Task: estimate the BEEF-vdW result for tetragonal YCoGa<sub>5</sub> (space group P4/mmm).
Answer: cell volume per atom 17.7 Å³/atom

Q: What does SOGGA11-X give for orthorhombic CCl<sub>2</sub>F<sub>3</sub>I (space group Cmce)?
A: The calculated direct gap E<sub>g</sub>,dir is 5.323 eV.

Task: estimate the PET-OMat-S (machine-learned potential) result for tetragonal ordered Mn<sub>2</sub>CoSn<sub>0.5</sub>Si<sub>0.5</sub> (space group P-4m2).
Answer: Hill shear modulus 85.13 GPa, isotropic Young's modulus in the Voigt–Reuss–Hill (VRH) scheme 222.8 GPa, single-crystal elastic constant C11 328.0 GPa, single-crystal elastic constant C12 88.24 GPa, single-crystal elastic constant C13 167.8 GPa and single-crystal elastic constant C33 243.1 GPa

Task: estimate the HSE06 result for tetragonal UAg<sub>2</sub>Ge<sub>2</sub> (space group I4/mmm) (remark: doubtful: it includes the strain energy of another functional's geometry).
Answer: E<sub>f</sub> -0.30 eV/atom

Task: estimate the GFN1-xTB (tight binding) result for tetragonal ordered Si<sub>0.5</sub>Ge<sub>0.5</sub> (space group I-4m2) (remark: doubtful: it relaxed to a cell whose proportions differ from the given one's by over 8%).
Answer: cell volume per atom 17.9 Å³/atom

Q: What does PBEsol give for UNi2Si2 (space group I4/mmm)?
A: The density is 9.550 g cm⁻³, the mean nearest-neighbour (NN) spacing is 2.425 Å, the unit cell dimension a is 3.898 Å, the cell length c is 9.422 Å and the mean distance between the nickel site and the 4 closest atoms is 2.283 Å.
Experiment gives it a = 3.97 Å.

Q: What does r2SCAN+D3(BJ)-ATM give for Ca2Ti2SnO8 (space group C2/m) (-3% uniaxial strain along [001]) (remark: doubtful)?
A: The conduction-band effective mass is 2.42 m_e.

Q: What does WC give for cubic KSrHfNbO<sub>6</sub> (space group F-43m)?
A: The E<sub>f</sub> is -3.22 eV/atom.